Simulation summary

HLE16 run on In3Al4As5Sb2 (space group #8) finished: calculated maximum bandgap in the neighbourhood of the Fermi energy = 0.545 eV, calculated electronic gap between occupied and empty levels = 0.545 eV
LDA run on ordered PbS0.75Se0.25 (space group #25), neutral Se antisite on the S site (SeS) (site 1 of 2), 32-atom cell finished: calculated maximum bandgap in the neighbourhood of the Fermi energy = 0.271 eV, calculated electronic gap between occupied and empty levels = 0.271 eV
HSE06 run on Bi2InSe4I (space group #12), neutral In antisite on the Bi site (InBi), 24-atom cell finished: calculated maximum bandgap in the neighbourhood of the Fermi energy = 1.516 eV, calculated electronic gap between occupied and empty levels = 1.516 eV
DD-r2SCANH run on InS (space group #58), Mn replacing In (MnIn), 1 in 16 finished: calculated maximum bandgap in the neighbourhood of the Fermi energy = 1.052 eV, calculated electronic gap between occupied and empty levels = 0.903 eV, net μ_spin per cell = 4 Bohr magnetons, maximum spin magnetic moment on a single atom = 4.246 Bohr magnetons; vs experiment: undoped InS (orthorhombic, Pnnm): band gap 2.11 eV (single crystal, 10 K, optical absorption)
DD-r2SCANH run on HgCoC4N4Se4 (space group #1) finished: calculated maximum bandgap in the neighbourhood of the Fermi energy = 3.595 eV, calculated electronic gap between occupied and empty levels = 3.595 eV, maximum spin magnetic moment on a single atom = 2.582 Bohr magnetons
DD-RSH-CAM run on Mg2ScVO6 (space group #146) finished: calculated maximum bandgap in the neighbourhood of the Fermi energy = 4.979 eV, calculated electronic gap between occupied and empty levels = 4.979 eV
r2SCAN+D3(BJ) run on Cs4AuBr3 (space group Cmmm), neutral Cs interstitial, 32-atom cell finished: calculated maximum bandgap in the neighbourhood of the Fermi energy = 3.321 eV, calculated electronic gap between occupied and empty levels = 0.109 eV
mBJ run on θ-Al2O3, neutral vacancy on the Al sublattice (VAl) (4-fold site), 30-atom cell finished: calculated maximum bandgap in the neighbourhood of the Fermi energy = 2.730 eV, calculated electronic gap between occupied and empty levels = 2.685 eV; vs experiment: undoped Al2O3 (θ, C2/m): band gap 7.4 eV